First-principles data

When InGaZnO4 (Imma) is calculated with mBJ, the calculated smallest direct gap is 3.720 eV. In the lab, InGaZnO4 (R-3m) shows a band gap of 3.5 eV (single crystal).
When Pb3Si3N8 (Pm) (on the lattice of Ge3Si3N8) is calculated with DFT-PBE, the calculated smallest direct gap is 0.710 eV.
When In2GaAlO6 (P-6m2) is calculated with GW (G0W0@PBE), the calculated smallest direct gap is 3.787 eV.
When tetragonal WO3 (P4/ncc) is calculated with HSE06@PBE, the calculated smallest direct gap is 2.753 eV. Measurements on WO3 (P21/c) find a smallest direct gap of 3.5 eV (direct optical gap, photoelectrochemical).
When tetragonal scheelite BiVO4 (I41/a, tetragonal) (started as C2/c) is calculated with DFT-PBE, the calculated smallest direct gap is 2.226 eV.
We ran HSE03 on LaLuO3 (P3m1) and found that its calculated smallest direct gap is 5.691 eV. As measured, LaLuO3 (Pnma) has an optical gap of 5.6 eV (at an unstated temperature, on a single crystal).
We ran DFT-PBEsol on Pb2SnTiO6 (P4mm, tetragonal) and found that its calculated smallest direct gap is 2.011 eV.
When SrBaHf2O6 (P4/mmm, tetragonal) (+1.6% biaxial strain in the (110) plane) is calculated with PBE0@PBE, the calculated smallest direct gap is 6.175 eV.
We ran HSE06@PBE on HfSnSi2O8 (I-4m2, tetragonal) and found that its calculated smallest direct gap is 4.400 eV.
We ran DFT-HSE06 on ScGa2BN4 (P3m1, trigonal) and found that its calculated smallest direct gap is 3.776 eV.
We ran HSE06@PBE on ZnCdAl4O8 (F-43m, cubic) and found that its calculated smallest direct gap is 4.949 eV.
We ran DFT-PBE on Y2Sc2Al3N7 (R-3m, rhombohedral) and found that its calculated smallest direct gap is 1.300 eV.
When InF3 (Pm-3m, cubic) is calculated with HSE06@PBE, the calculated smallest direct gap is 6.809 eV. Experiment gives InF3 (R-3c) a band gap of 8.2 eV.
We ran DFT (LDA) on Al3GaO6 (R3) and found that its calculated smallest direct gap is 5.179 eV. In the lab, Al3GaO6 (alloy, R-3c) shows a band gap of 7.88 eV (film, XPS energy-loss onset).
When Cd3ZnS4 (P3m1, trigonal) is calculated with DFT-PBEsol, the calculated smallest direct gap is 1.157 eV.
When MgZnO2 (P3m1) (-1.5% biaxial strain in the (0001) plane) is calculated with DFT-PBEsol, the calculated smallest direct gap is 1.698 eV. Experimentally, MgZnO2 (alloy, P63mc) has a band gap of 4.5 eV (film).